DFT results

ordered Ba₀.₅Ca₀.₅Si₂ (space group No. 164), in the BaSrSi₄ lattice
functional: PET-OMat-S (machine-learned potential)
frequency of the lowest Γ-point optical mode (negative values denote imaginary frequencies): 87.51 cm-1

lanthanum manganese bromide (La₃MnBr₃) (space group No. 221), spin-polarized, FM
functional: PBEsol
DOS near EF (about ±0.4 eV): 0.926 states/eV per atom
spin polarization ratio near the Fermi energy: -6.24 %
highest spin magnetic moment among all atomic sites: 2.411 Bohr magnetons

W2Si3C5 (space group I-4m2)
functional: PET-OMAD-S (machine-learned potential)
formation enthalpy: 0.17 eV atom⁻¹

ordered Ta₀.₇₅Nb₀.₂₅Si (space group No. 47)
functional: PET-OMat-S (machine-learned potential)
frequency of the lowest Γ-point optical mode (negative values denote imaginary frequencies): -84.29 cm-1

ordered Sr₀.₅Ba₀.₅RuO₃ (space group No. 123), under biaxial strain of -1.5% in the (001) plane, other dimensions fixed
functional: PBEsol
DOS near EF (about ±0.2 eV): 0.538 states/eV per atom
spin polarization ratio near the Fermi energy: 6.38 %
highest spin magnetic moment among all atomic sites: 1.057 Bohr magnetons
mean in-plane normal stress in the tension-positive convention: -7.153 GPa

trigonal elemental selenium
functional: r²SCAN
remark: doubtful: it relaxed to a cell whose proportions differ from the given one's by over 8%
elastic stiffness coefficient c33: 81.19 GPa
elastic stiffness coefficient c44: 14.26 GPa
Poisson's ratio (Hill): 0.270
longitudinal wave speed cL in a polycrystal: 2.336 km/s
speed of sound (shear waves, polycrystal): 1.311 km/s
Debye temperature ΘD from the average sound velocity: 141.4 K
measured: C33 74.1 GPa, C44 14.9 GPa (hexagonal, single crystal, 300 K), Poisson's ratio 0.27 (trigonal, isotropic value calculated from elastic data), longitudinal speed of sound 3350 m/s (293 K), Debye temperature 150 K (hexagonal); Se (amorphous): transverse speed of sound 0.96 km/s (290 K)

manganese bismuth bromide (Mn₂BiBr) (space group No. 156)
functional: PBE
ρ: 6.625 g/cm³
average nearest-neighbor distance: 2.873 angstrom
unit cell dimension a: 4.189 angstrom
lattice parameter c: 6.577 angstrom
average Br-site bond length (6 nearest neighbors): 3.040 angstrom

Ge₂SbAsTe₅ (space group No. 156), (0001)-plane biaxial strain: +0.8%
functional: rev-vdW-DF2
average volume per atom: 29.1 A^3/atom

K₂OsH₅Br (space group No. 107)
functional: PBE
remark: not the ground state
net magnetic moment μ: 0.22 Bohr magnetons per atom

ordered AlP₀.₂₅As₀.₇₅ (space group No. 215), [001] axis strained uniaxially by -2%
functional: GFN1-xTB (tight binding)
strain energy: 1.395 meV atom⁻¹
uniaxial stress (tension positive): -0.998 GPa

D022 vanadium trialuminide, (001)-plane biaxial strain: +2.4%
functional: WC
calculated Eg: 0.00 eV

zinc-blende gallium monophosphide, under +4.5% shear between [110] and [001]
functional: PBEsol
reciprocal of the direction-averaged inverse hole effective mass: 0.218 m0
strain energy: 8.613 meV atom⁻¹
tangential stress: 3.049 GPa
measured: unstrained GaP (cubic, F-43m): hole mass 0.6 m_e